Simulation summary

## Pt$_4$Gd$_3$Ba (space group Pmmn)
BEEF-vdW results
calculated bandgap energy: 0.0 eV

## Ga$_2$NpSi (space group P4/mmm)
r²SCAN results
maximum local magnetic moment: 3.28 Bohr magnetons
volume magnetization μ$_{0M}$: 0.00 T
magnitude of the spin polarization at the Fermi level: 0.0 %
energy by which FM order is favored over the best competing order: -81 meV per magnetic atom

## Mg3(BO3)F3 (space group P63/m)
r²SCAN results
calculated density: 3.02 g/cm^3
signed distance to the hull of all other phases (positive above): -21 meV atom⁻¹
atomization energy per atom: 5.59 eV per atom
lab value: density 2.96 g/cm³ (nocerine)

## ZnBaSi (space group P6$_3$/mmc)
r²SCAN results
atomic volume: 27 A^3/atom
lab value: volume 26.90 Å³/atom (diffraction)

## Li2WO4 (space group R-3)
r²SCAN results
calculated direct gap E$_g$^dir: 5.69 eV

## (Na, O) co-doped ZnTe–10% CdTe (10^16.7 cm⁻³ Na, 10^17.4 cm⁻³ O) grown at 700 °C and anion share 0
VASP (PBEsol) results
log₁₀ of the hole density in cm⁻³: 17.00
acceptor binding energy: 0.0452 eV
log10 of the compensating charge concentration in cm⁻³: 14.05
log10 concentration at the solubility limit (at./cm³): 18.05
supersaturation (μ − μ$_{sat}$): 0.648 eV

## GaAs, doped with 10^18 cm⁻³ Mg, grown at 1000 °C with anion share 0.25
VASP (PBEsol with hybrid band edges) results
log₁₀ of the hole density in cm⁻³: 17.96
acceptor binding energy: 0.0203 eV
log10 concentration at the solubility limit (at./cm³): 19.10
supersaturation (μ − μ$_{sat}$): -0.542 eV

## CuLi$_2$I$_3$ (space group Imm2), H interstitial defect (H$_{\mathrm{i}}$)
the study of a defect (r²SCAN+rVV10, against HSE06's band edges) results
E$_{form}$ (mid-gap Fermi level, growth conditions favoring the defect): 1.23 eV

## Th$_2$La$_2$LiTe$_5$ (space group R$\bar{3}$m), (0001) face
r²SCAN+rVV10 results
workfunction: 3.4 eV

## C: diamond with 1 S, 2 Si and 1 H added, and 3 C removed, in charge state −1, structure d6efe9
Our DFT code (PBEsol) results
energy relative to the starting structure: -3.37 eV

## PbPdY (space group F$\bar{4}$3m)
r²SCAN+rVV10 results
calculated density: 9.04 g/cm^3
signed distance to the hull of all other phases (positive above): 45 meV atom⁻¹
atomization energy per atom: 4.74 eV per atom
Fermi-level density of states: 1.00 per eV per atom

## 2H-silver indium oxide (space group P6$_3$/mmc)
r²SCAN+rVV10 results
calculated density: 7.25 g/cm^3
atomization energy per atom: 4.15 eV per atom